tetragonal ordered PbZr0.5Ti0.5O3 [P4/mmm] (at 5 GPa) was studied in PBE0, where its computed minimum direct band gap equals 4.068 eV. LiH2OCl [Cmcm] was studied in PBEsol+D3, where its computed minimum direct band gap equals 5.568 eV. O3-type sodium cobalt oxide (+2.4% uniaxial strain along [1-100]) was studied in DFT (LDA), where its computed minimum direct band gap equals 0.766 eV. Within hybrid DFT (HSE06), tetragonal Pb4SnSe5 [I4/mmm] (+2% biaxial strain in the (001) plane) is found to have a computed minimum direct band gap of 0.608 eV. A sheet of SnGeSb4Te8 was studied in HSE03 (remark: doubtful: the k-points may have missed a band edge, or a crossing of bands), where its computed minimum direct band gap equals 0.938 eV. Within rev-vdW-DF2, monoclinic ordered W0.5Mo0.5STe [Cm] (-0.75% biaxial strain in the (100) plane) is found to have a computed minimum direct band gap of 1.101 eV. SnSi3C4 [Amm2] (+1.6% uniaxial strain along [100]) was studied in HSE06@PBE, where its computed minimum direct band gap equals 2.153 eV. In experiments on unstrained LiCaAlF6 (P-31c), the optical gap is 11.07 eV (VUV absorption edge at 112 nm). trigonal lithium calcium aluminium fluoride (LiCaAlF6) [P-31c] (+1.5% biaxial strain in the (0001) plane) was studied in HSE06@PBE, where its computed minimum direct band gap equals 10.11 eV. In experiments on unstrained BeAl2O4 (Pnma), the band gap is 9.0 eV (single crystal, 300 K, estimate from VUV reflection and luminescence excitation spectra). BeAl2O4 [Pnma] (+3.38% shear strain between [001] and [100]) was studied in HSE06@PBE, where its computed minimum direct band gap equals 7.930 eV. Within DFT (r2SCAN), a sheet of Zr2PtS3Se3 is found to have a computed minimum direct band gap of 1.085 eV. Rb3Au3Sb2 [R-3m] was studied in HSE06@PBE, where its computed minimum direct band gap equals 1.681 eV. Sr3HfSnO7 [I4mm] (+0.75% biaxial strain in the (001) plane) was studied in revPBE, where its computed minimum direct band gap equals 3.383 eV. Within r2SCAN+D3(BJ), Mg2AsI [R3m] (-1.5% biaxial strain in the (0001) plane) is found to have a computed minimum direct band gap of 1.314 eV. Measurements on PbHfO3 (perovskite, Pbam) find a band gap of 3.4 eV (optical measurement). Within DFT (LDA), cubic perovskite lead hafnium oxide (started as Pmmm) is found to have a computed minimum direct band gap of 2.368 eV. rhombohedral ordered Mg0.5Zn0.5SiO3 [R3] (-2.4% uniaxial strain along [11-20]) was studied in hybrid DFT (HSE06), where its computed minimum direct band gap equals 6.832 eV. Within GFN1-xTB (tight binding), orthorhombic ordered Hf0.25Ti0.75O2 [C222] (-1.2% uniaxial strain along [010]) is found to have a computed minimum direct band gap of 1.613 eV.